* As<sub>4</sub>P<sub>3</sub>Br<sub>3</sub>, freestanding sheet: DFT (PBE) calculated band-gap energy 0.9 eV
* TiSiC<sub>2</sub> (P3m1, No. 156), at 3 GPa: DFT (PBEsol) electron effective mass m* 0.90 m_0
* Sr<sub>3</sub>HfPb<sub>2</sub>O<sub>9</sub> (Cmmm, No. 65): DFT (r2SCAN) volume 15 Å³/atom
* ordered Ge<sub>0.5</sub>Si<sub>0.5</sub>O<sub>2</sub> (P6<sub>3</sub>mc, No. 186): DFT (PBEsol) calculated band-gap energy 4.3 eV
* Ni<sub>9</sub>Sn<sub>2</sub>Sb (I4/mmm, No. 139), +3% uniaxial strain along [100]: DFT (PBE) strain energy 4.286 meV atom⁻¹, σ<sub>uniaxial</sub> (tensile > 0) 3.419 GPa
* LaLuO<sub>3</sub> (P3m1, No. 156): DFT (PBE) volume 15 Å³/atom
* NaCu<sub>3</sub>OS (R3m, No. 160): DFT (PBE) volume 19 Å³/atom
* HfMnSi<sub>2</sub> (Pmn2<sub>1</sub>, No. 31): DFT (r2SCAN) (remark: doubtful: it includes the strain energy of another functional's geometry) E<sub>f</sub> -0.5 eV atom⁻¹
* ordered Zr<sub>0.5</sub>Ti<sub>0.5</sub>CoSb (P-4m2, No. 115): DFT (r2SCAN) E<sub>f</sub> -0.7 eV atom⁻¹
* Ta<sub>2</sub>InSnS<sub>4</sub> (P-6m2, No. 187), -0.75% uniaxial strain along [0001]: DFT (PBEsol) volume 20 Å³/atom
* Al<sub>2</sub>SiO<sub>5</sub> (Cmcm, No. 63): DFT (LDA) (remark: doubtful: it includes the strain energy of another functional's geometry) E<sub>f</sub> -3.3 eV atom⁻¹ [lab value: Al2SiO5 (phase not stated): formation enthalpy = -2590.3 kJ/mol (298 K)]
* AlBN2 (P-4m2): DFT (r2SCAN) (remark: doubtful) direction-averaged hole mass m<sub>h</sub> (harmonic mean) 0.717 m_0
* VWCO (R3m, No. 160): PET-OMAD-S (machine-learned potential) elastic constant C<sub>44</sub> 45.51 GPa, Poisson's ratio (Voigt–Reuss–Hill average) 0.416, longitudinal wave speed c<sub>L</sub> in a polycrystal 4.815 km s⁻¹, isotropic aggregate V<sub>S</sub> 1.829 km s⁻¹, θ<sub>D</sub> from the mean sound velocity 287.2 K
* Ni<sub>3</sub>Cu (Cmmm, No. 65): DFT (LDA) density of states within about 0.2 eV of the Fermi energy 1.393 states/eV per atom, average Fermi velocity 2.511 10⁵ m/s, DOS spin polarization near E<sub>F</sub> -49.52 %, largest on-site spin moment 0.465 Bohr magnetons
* W2Mo (Cmme), +3.6% biaxial strain in the (001) plane: SCAN density of states within about 0.2 eV of the Fermi energy 0.480 states/eV per atom
* NbTi2Ni2Si3 (Pm): vdW-DF E<sub>f</sub> -0.3 eV atom⁻¹
* Sr<sub>2</sub>SnZrO<sub>6</sub> (P4/mmm, No. 123), at 6 GPa: rigid-ion Morse (force field) volume 13 Å³/atom
* Bi3Se2S (P-3m1): DFT (PBE) (remark: doubtful) density of states within about 0.2 eV of the Fermi energy 0.478 states/eV per atom
* cubic BiO<sub>2</sub>: SCAN calculated band-gap energy 0.0 eV [lab value: BiO2 (C2/c): band gap = 2.0 eV (powder)]
* NbMoS<sub>4</sub> (P-6m2, No. 187), +1.5% uniaxial strain along [11-20]: DFT (LDA) density of states within about 0.2 eV of the Fermi energy 0.439 states/eV per atom
* rock-salt NaBr (Fm-3m, No. 225), +2.4% biaxial strain in the (001) plane, other dimensions held: r2SCAN+rVV10 (remark: doubtful) lowest optical-branch frequency at the BZ center (negative for an imaginary mode) 133.1 cm^-1
* PbCdSTe (R3m, No. 160): DFT (PBE) unit-cell edge length a 4.270 angstrom, cell parameter along the c axis 21.02 angstrom, density 7.191 g/cm³, avg. NN distance r<sub>NN</sub> 2.933 angstrom
* VSSe (P6<sub>3</sub>mc, No. 186), on the lattice of SnSSe: SCAN net magnetic moment μ 0.3 μB per atom
* SnGeSiO6 (P2): DFT (PBEsol) volume 17 Å³/atom